Task: estimate the r²SCAN result for YMg2Ga in Cmcm.
Answer: volumetric mass density 3.78 g/cm3, energy relative to competing phases 65 meV atom⁻¹, E_coh 2.97 eV per atom and Fermi-level density of states 0.51 per eV per atom

Task: estimate the PBE result for orthorhombic LaPtIn2 in Cmcm, #63.
Answer: atomic volume 24 A^3/atom

Q: What does r²SCAN give for alpha-LiAlGeO4?
A: The atomic volume is 12 A^3/atom.
Measurements on LiAlGeO4 (R-3) find a volume of 11.98 Å³/atom (diffraction).

Q: What does r2SCAN+rVV10 give for rhombohedral SrSn2As2 in R-3m, #166?
A: The formation energy from the elements is -0.6 eV per atom.

Q: What does r²SCAN give for tetragonal K2CoFeO4 in I-4, #82?
A: The calculated minimum direct band gap is 0.20 eV.

Task: estimate the r²SCAN result for cubic Mg3Pd3Sn4 in Im-3m, #229.
Answer: atomic volume 21 A^3/atom

Task: estimate the HSE06 result for elpasolite-type K2NaGaF6.
Answer: calculated minimum direct band gap 8.83 eV

Task: estimate the r2SCAN+rVV10 result for KSiBO4 in R-3m.
Answer: bulk elastic modulus 103 GPa

Task: estimate the r2SCANh result for tetragonal K2LiYP2 in P-4m2, #115.
Answer: formation energy from the elements -1.0 eV per atom

Task: estimate the PBE result for monoclinic VCoB8 in P2/m, #10.
Answer: calculated bandgap 0.0 eV

Task: estimate the PBE result for orthorhombic LiAlS2 (lithium aluminum disulfide) in Pna2_1, #33.
Answer: atomic volume 20 A^3/atom

Q: What does r²SCAN give for RhZn2 in Cmcm?
A: The formation energy from the elements is -0.4 eV per atom.

Q: What does r²SCAN give for hexagonal NaInSe2 in P6_3/mmc, #194?
A: The formation energy from the elements is -1.0 eV per atom.

Q: What does r²SCAN give for RbAuTe in Pmma?
A: The volumetric mass density is 5.76 g/cm3, the energy relative to competing phases is 12 meV atom⁻¹ and the E_coh is 2.92 eV per atom.

Q: What does r2SCAN+U, with Eu²⁺ and U = 5 eV give for monoclinic Eu2SiO4 (europium(II) orthosilicate) in C2/m, #12?
A: The position of the lowest unoccupied 4f level (r2SCAN+U) is 12.7 eV and the energy position of the topmost occupied 4f state from r²SCAN+U is 2.2 eV.

Q: What does r2SCAN+U give for Ba2Fe4Cr2O11 in C2?
A: The volumetric mass density is 4.83 g/cm3 and the energy relative to competing phases is 6 meV atom⁻¹.